When aluminum antimonide (space group F4̄3m, cubic) is calculated with HSE06 hybrid DFT, the calculated VBM–CBM gap is 1.8 eV. Experiment gives it a band gap of 1.6 eV (300 K).

When reedmergnerite (NaSi₃BO₈) is calculated with PBE0, the calculated VBM–CBM gap is 7.8 eV.

We ran HSE06+D3 on RbCu₂VS₄ (space group Ama2, orthorhombic) and found that its calculated VBM–CBM gap is 2.1 eV. Measurements on RbCu2VS4 (Ama2) find a band gap of 1.45 eV (optical measurement).

When 2H-tungsten diselenide (on the r2SCAN+rVV10 structure) is calculated with HSE06 hybrid DFT, the calculated VBM–CBM gap is 1.5 eV. Measurements on it find a band gap of 1.2 eV (2H).

We ran r2SCAN0 on ScAlO3 perovskite (space group Pnma) and found that its calculated VBM–CBM gap is 7.8 eV.

We ran BLYP on beta-K2SO4-type thallium(I) selenate (remark: it relaxed far from the starting structure) and found that its calculated VBM–CBM gap is 3.3 eV.

We ran r2SCANh on rock-salt ZrC (space group Fm-3m) and found that its calculated VBM–CBM gap is 0.0 eV.

We ran r2SCAN meta-GGA on CoGa2O4 (space group Imma) and found that its calculated VBM–CBM gap is 0.8 eV. Experimentally, CoGa2O4 (spinel, Fd-3m) has a band gap of 3.55 eV.